Calculated properties

At the revPBE level, zinc-blende Si0.5Ge0.5 shows a computed energy gap of 0.67 eV. Measurements on Si0.5Ge0.5 (alloy, amorphous) find an optical gap of 1.45 eV (film, hydrogenated a-Si,Ge:H, about 50 at.% Ge, glow discharge, Tauc plot).
According to PBE+D3(BJ), BaSrGe2O6 in P4/mmm (remark: doubtful) has a DOS near EF (about ±0.2 eV) of 0.055 states/eV per atom.
According to DFT (LDA), famatinite-type Cu3AsSe4 has an atomic volume of 20.4 Å3/atom.
According to DFT-PBE, Hf2Ta3WC6 in Cm has a mass per unit volume of 13.95 g cm⁻³, an average nearest-neighbor distance of 2.232 Å, a lattice parameter a of 13.90 Å, a b-axis lattice constant of 3.192 Å, a cell length c of 6.375 Å and a β (conventional cell) of 103.3 degrees.
At the PBE+D3(BJ) level, SeS2 in C2 (-1% biaxial strain in the (010) plane) shows a lowest optical-branch frequency at the BZ center (negative for an imaginary mode) of 77.20 cm-1 and an ε∞ (isotropic average) of 8.834.
At the MACE-MPA-0 (machine-learned potential) level, ZrSi2O6 in C2/c shows a lowest optical-branch frequency at the BZ center (negative for an imaginary mode) of 98.79 cm-1.
According to PET-OMat-S (machine-learned potential), SnC6 in P6/mmm (remark: doubtful: it relaxed to a cell whose proportions differ from the given one's by over 8%) has an atomic volume of 18.4 Å3/atom.
At the DFT-PBE level, rutile VO2 in P42/mnm shows an atomic volume of 10.0 Å3/atom. As measured, VO2 (P42/mnm) has a volume of 9.77 Å³/atom (diffraction).